Simulation summary

| formula | symmetry | case | observed | functional | remark | result |
|---|---|---|---|---|---|---|
| TaGe2 | P4/nmm | - | TaGe2 (P6222): volume 15.79 Å³/atom (diffraction) | r2SCAN | - | cell volume per atom 16.9 Å3/atom |
| cubic BaZrO3 | Pm-3m | +2% uniaxial strain along [001] | - | G0W0+BSE | - | n at 589 nm including e–h interaction 2.240 |
| Cs2RbPF6 | Fm-3m | - | - | PBEsol | - | E_form -2.46 eV per atom |
| Sr3Ca5N4Se | Cm | - | - | WC | doubtful: it includes the strain energy of another functional's geometry | E_mix (ref. Ca8N4Se and Sr8N4Se, both F-43m) -19.68 meV atom⁻¹ |
| ZrPdGeSi | Pmn21 | - | - | HSE06 | - | E_form -0.67 eV per atom |
| TaMo5 | P2/m | -2% uniaxial strain along [100] | - | CHGNet 0.3.0 (machine-learned potential) | - | total energy per atom referenced to zero strain 2.004 meV atom⁻¹; applied uniaxial stress (σ > 0 for tension) -1.939 GPa |
| AlBN2 | R3m | +1% biaxial strain in the (0001) plane | - | SOGGA11 | - | total energy per atom referenced to zero strain 2.793 meV atom⁻¹; average of the two in-plane principal stresses (tension taken as positive) 5.737 GPa |
| BeZn2SeTe2 | P6_3mc | - | - | PBEsol | - | me* 0.13 m0 |